Calculated properties

When InBPAs (Pmm2) is calculated with rVV10, the volume per atom is 19.8 Å³ per atom.
We ran r2SCAN meta-GGA on Pd6WTa (Cmmm) and found that its formation energy per atom is -0.25 eV atom⁻¹.
We ran r2SCAN meta-GGA on BaWSe4 (I41/amd) (+1% biaxial strain in the (001) plane) and found that its strain-induced change in total energy is 0.854 meV/atom and its avg. in-plane stress (+ = tension) is 0.358 GPa.
We ran r2SCAN meta-GGA on PtTa (Amm2) and found that its ρ is 18.88 g/cm^3, its average nearest-neighbor distance is 2.714 Å, its unit-cell parameter a is 4.656 Å, its lattice parameter b is 8.297 Å, its c is 5.137 Å and its average Ta-site bond length (12 nearest neighbors) is 2.883 Å.
We ran DFT-LDA on ordered Sc0.8Ga0.2N (I4/m) (remark: doubtful: it includes the strain energy of another functional's geometry) and found that its formation energy per atom is -1.87 eV atom⁻¹.
We ran MACE-MPA-0 (machine-learned potential) on GaScLi2Se4 (I-4) and found that its incompressibility is 29 GPa.
When CuNi (P-6m2) is calculated with HSE03, the electronic DOS in a window of about ±0.2 eV centered on the Fermi energy is 0.536 states/eV per atom and the mean Fermi velocity ⟨vF⟩ is 5.553 10⁵ m/s.
We ran DFT (PBEsol) on Al2FeMn (P4/mmm) and found that its electronic DOS in a window of about ±0.4 eV centered on the Fermi energy is 0.910 states/eV per atom, its DOS spin polarization near EF is -44.23 % and its maximum site-projected spin moment is 2.184 Bohr magnetons.
We ran HSE06 hybrid DFT on Heusler ScCu2Ga (Fm-3m) and found that its calculated VBM–CBM gap is 0.00 eV.
We ran SevenNet-0 (machine-learned potential) on GaSc2YN4 (Pm) (lattice parameters set to YIn2GaN4 values) and found that its lowest optical phonon frequency at Γ (imaginary shown as negative) is 114.2 cm^-1.
When CuMgSrSi2 (I-4m2) (lattice parameters set to SrMgAuSi2 values) is calculated with SG4, the calculated VBM–CBM gap is 0.00 eV.
We ran r2SCAN meta-GGA on Hf2CuSb3 (P-4m2) and found that its electronic DOS in a window of about ±0.2 eV centered on the Fermi energy is 0.482 states/eV per atom.
When GaAl2CuLa (I4mm) ((001) biaxial strain, ε = +3%) is calculated with DFT (PBEsol), the electronic DOS in a window of about ±0.2 eV centered on the Fermi energy is 0.312 states/eV per atom, the strain-induced change in total energy is 13.12 meV/atom and the avg. in-plane stress (+ = tension) is 3.684 GPa.
We ran RPA@r2SCAN on BiYO2S (P3m1) and found that its formation energy per atom is -2.30 eV atom⁻¹.
We ran HSE06 hybrid DFT on HfZrCu (I4mm) and found that its calculated VBM–CBM gap is 0.00 eV.
We ran N12 on Ga2InZnSr (Imm2) and found that its formation energy per atom is -0.31 eV atom⁻¹.
When Ba3As2P4N8O6 (P-1) (+2.4% uniaxial deformation along [001], cell otherwise fixed) is calculated with DFT (PBEsol), the static k value is 13.8.
When SnAu4Sb (P4mm) is calculated with HSE06 hybrid DFT, the electronic DOS in a window of about ±0.4 eV centered on the Fermi energy is 0.269 states/eV per atom.
We ran RS-DDH on Zr2HfC3 (P3m1) ((0001) biaxial strain, ε = +1.6%) and found that its calculated min. direct gap is 0.740 eV.
When Mg2GeO4 (P-3m1) is calculated with rigid-ion Morse (force field), the second-order elastic constant C44 is 53.79 GPa, the νH is 0.307, the longitudinal wave speed cL in a polycrystal is 6.684 km/s, the vt (polycrystal) is 3.529 km/s and the Debye temperature from elastic wave velocities is 521.8 K. Measurements on Mg2GeO4 (Pnma) find a longitudinal speed of sound of 7.4 km/s (polycrystal, 98.3% dense, 293 K, ultrasonic). Measurements on Mg2GeO4 (olivine structure, Pnma) find a transverse speed of sound of 4.4 km/s (polycrystal, bulk density 4.028 g/cm3).
We ran mBJ on HgNaCsS2 (I-4m2) and found that its electron effective mass is 0.35 m_0.
When HfLa2MgO6 (R3) is calculated with DFT (PBEsol), the lowest optical phonon frequency at Γ (imaginary shown as negative) is 25.30 cm^-1, the mean high-frequency relative permittivity is 4.767, the directionally averaged long-wavelength refractive index is 2.183 and the signed birefringence (nε − nω) is -0.091.
We ran r2SCAN meta-GGA on Ir3Mg (Imm2) ((001) biaxial strain, ε = -0.75%) and found that its electronic DOS in a window of about ±0.2 eV centered on the Fermi energy is 0.438 states/eV per atom, its mean Fermi velocity ⟨vF⟩ is 5.922 10⁵ m/s, its strain-induced change in total energy is 2.571 meV/atom and its avg. in-plane stress (+ = tension) is -3.906 GPa.
When GaKGe (P6_3/mmc) is calculated with DFT (PBEsol) (remark: doubtful: the gap is so narrow that the bands may be inverted), the harmonic mean of the directional hole effective masses is 0.039 m_0.